Simulation summary

Within r²SCAN+D3(BJ), downeyite (SeO2) (+4.5% shear strain between [110] and [001]) is found to have a mean nearest-neighbor separation of 1.695 angstrom, a shortest Se–neighbor distance in the first coordination shell of 1.639 angstrom and a longest center-to-vertex distance in the Se coordination polyhedron of 1.811 angstrom. CuPt-ordered In2AsSb was studied in RPA@r²SCAN, where its relative energy vs. the P4/nmm polymorph equals -199.6 meV atom⁻¹. Within PET-OMat-S (machine-learned potential), ZrTiFe2Ir2Ga2 (P-4m2, #115) is found to have a second-order elastic constant C44 of 97.78 GPa, a VRH Poisson's ratio of 0.296, a speed of sound (longitudinal, polycrystalline) of 5.279 km s⁻¹, a S-wave velocity of the polycrystalline material of 2.840 km s⁻¹ and an elastic-constant Debye temperature T_D of 388.8 K. Mo3Se4Te2 (P3m1, #156) (at 3 GPa) was studied in r²SCAN+D3(BJ), where its calculated minimum direct band gap equals 0.832 eV. Mg2C3 (Pnnm) (-2% biaxial strain in the (001) plane) was studied in r²SCAN, where its calculated energy gap equals 2.21 eV. rock-salt ZrN (Fm-3m, #225) was studied in rev-vdW-DF2, where its second-order elastic constant C44 equals 121.7 GPa, its VRH Poisson's ratio equals 0.250, its speed of sound (longitudinal, polycrystalline) equals 8.040 km s⁻¹, its S-wave velocity of the polycrystalline material equals 4.641 km s⁻¹ and its elastic-constant Debye temperature T_D equals 669.9 K. Experimentally, it has a C44 of 138 GPa (rock salt), a Poisson's ratio of 0.26 and a Debye temperature of 515 K (B1, calorimetric, computed per mole of metal atoms only, low-temperature specific heat). C6H4Br2S (P21/c, #14) (at 0.5 GPa) was studied in HSE06+D3, where its cell volume per atom equals 14.2 Å³ per atom. In the lab, C6H4Br2S (P21/c) at ambient pressure shows a volume of 14.62 Å³/atom (173 K, diffraction). Zr2N2O (I4/mmm, #139) (+1% biaxial strain in the (100) plane) was studied in evGW0@r²SCAN, where its calculated energy gap equals 3.02 eV. Within GGA-PBEsol, Hg4PbSe4Te (Imm2, #44) is found to have a cell volume per atom of 31.9 Å³ per atom. MnCo2Zn (Fm-3m, #225) was studied in GGA-PBEsol, where its lowest zone-center optical phonon frequency (negative if imaginary) equals 228.3 cm⁻¹. TlYbBr3 (Pm-3m) (on the lattice of CsYbBr3) was studied in r²SCAN, where its bulk modulus K equals 22 GPa. RbAsH4 (C2, #5) was studied in GGA-PBEsol (remark: without LO-TO splitting), where its highest-frequency Γ mode without LO–TO splitting equals 2061 cm⁻¹. LaTaO4 (Cmc21) was studied in SevenNet-l3i5+D3(BJ) (machine-learned potential), where its cell volume per atom equals 13.7 Å³ per atom. As measured, it has a volume of 13.63 Å³/atom (diffraction). Within GGA-PBEsol, AlB4P3As2 (R3m) is found to have a formation energy from the elements of -0.16 eV atom⁻¹. ZrNbSe3Te (Pm) (-1.5% biaxial strain in the (001) plane) was studied in MS-PBEl, where its density of states N(E) averaged over approximately E_F ± 0.4 eV equals 0.473 states/eV per atom. Within MACE-MPA-0 (machine-learned potential), Ru3Ir (Immm, #71) is found to have a cell volume per atom of 14.6 Å³ per atom.